DFT results

orthorhombic VFe2O4 in Imma by r²SCAN+U → ΔH_f -1.9 eV atom⁻¹
tetragonal BeMgTe2 in I-42d by HSE → ΔH_f -0.7 eV atom⁻¹
trigonal Al2Be3C3 in P3m1 by r²SCAN → ΔH_f -0.2 eV atom⁻¹
MnSiO4 in I41md by r²SCAN → ΔH_f -2.4 eV atom⁻¹
tetragonal Pt5Fe2Hf in P4/mmm by r²SCAN → ΔH_f -0.7 eV atom⁻¹
LiMn2O4 in P4332 by r²SCAN+U → ΔH_f -2.1 eV atom⁻¹ [measured: LiMn2O4 (Fd-3m): formation enthalpy = -1381 kJ/mol (298 K)]
orthorhombic Ca7Cs3Cl2F15 in Cmmm by r²SCAN → ΔH_f -3.8 eV atom⁻¹
Ag2Bi2O3 in P2 by r²SCAN+rVV10 → ΔH_f -0.9 eV atom⁻¹
Ir3WO8 in Immm by r²SCAN → ΔH_f -1.3 eV atom⁻¹
SiO2 in P3121 by r²SCAN+rVV10 → ΔH_f -3.1 eV atom⁻¹ [measured: formation enthalpy = -3.146 eV/atom (alpha quartz, single crystal, 298.15 K)]
KCN in P1 by r²SCAN → ΔH_f -0.3 eV atom⁻¹ [measured: KCN (Fm-3m): formation enthalpy = -112 kJ/mol, or -0.387 eV/atom (298 K)]
orthorhombic VMgBaF6 in Cccm by r²SCAN+U → ΔH_f -3.7 eV atom⁻¹
hexagonal Zn3Sc2Ge3 in P6_3mc, no spin by r²SCAN → ΔH_f -0.5 eV atom⁻¹
tetragonal Ni2Mn in I4_1/amd by r²SCAN → ΔH_f -0.2 eV atom⁻¹
rhombohedral VAl2O4 in R-3m by r²SCAN → ΔH_f -2.8 eV atom⁻¹
CoSnF4 in Pna21 by r²SCAN+U+rVV10 → ΔH_f -2.4 eV atom⁻¹